Task: estimate the HSE06+D3(BJ) result for TiPtS2Se2 (P3m1) (-2% uniaxial strain along [1-100]).
Answer: mean atomic volume 19 Å3/atom

Task: estimate the r2SCAN+D4 result for KCuCl2 (I-42d) (+0.75% biaxial strain in the (001) plane).
Answer: mean atomic volume 24 Å3/atom

Task: estimate the r2SCAN+rVV10 result for Co4Ti3Fe (Im-3m).
Answer: mean atomic volume 13 Å3/atom

Q: What does DFT-LDA give for MgGe<sub>2</sub> (magnesium germanide) (R-3m)?
A: The mean atomic volume is 20 Å3/atom.

Q: What does DFT (PBEsol) give for Cu<sub>3</sub>Sn<sub>2</sub>S<sub>2</sub> (copper tin sulfide) (R-3m)?
A: The mean atomic volume is 17 Å3/atom.

Q: What does DFT (r2SCAN) give for Zr<sub>2</sub>PdAuCu<sub>2</sub>In<sub>2</sub> (P-4m2)?
A: The mean atomic volume is 18 Å3/atom.

Q: What does DFT (PBEsol) give for intermetallic Rh<sub>3</sub>Ga (Fmmm)?
A: The mean atomic volume is 14 Å3/atom.

Q: What does DFT-LDA give for CsSbCl<sub>6</sub> (R-3) (+2.4% biaxial strain in the (0001) plane)?
A: The mean atomic volume is 28 Å3/atom.

Task: estimate the PET-MAD-S 1.6 (machine-learned potential) result for HfTiN (hafnium titanium nitride) (Cmmm).
Answer: mean atomic volume 14 Å3/atom

Task: estimate the DFT-LDA result for Zr<sub>2</sub>O (zirconium oxide) (P-3m1).
Answer: mean atomic volume 15 Å3/atom

Task: estimate the SCAN+rVV10 result for BaIr<sub>2</sub>As<sub>2</sub> (barium iridium arsenide) (I4/mmm).
Answer: mean atomic volume 21 Å3/atom

Task: estimate the OFR2 result for TiGa (P4/mmm).
Answer: mean atomic volume 17 Å3/atom

Q: What does DFT (r2SCAN) give for BaSrZr<sub>2</sub>O<sub>6</sub> (barium strontium zirconium oxide) (P-6m2)?
A: The mean atomic volume is 15 Å3/atom.

Task: estimate the r2SCAN+D3(BJ)-ATM result for RbLiBr2 (Immm) (at 4.5 GPa).
Answer: mean atomic volume 26 Å3/atom
As measured, RbLiBr2 (Cmcm) at ambient pressure has a volume of 31.56 Å³/atom (diffraction).

Q: What does DFT-LDA give for TiSnTe4 (P3m1) (+1.5% biaxial strain in the (0001) plane)?
A: The mean atomic volume is 28 Å3/atom.

Task: estimate the r2SCAN+D3(BJ) result for 4Hb-TaS2 (P63/mmc) (-2.25% biaxial strain in the (11-20) plane).
Answer: mean atomic volume 18 Å3/atom
In experiments on unstrained TaS2 (Fmm2), the volume is 35.06 Å³/atom (diffraction).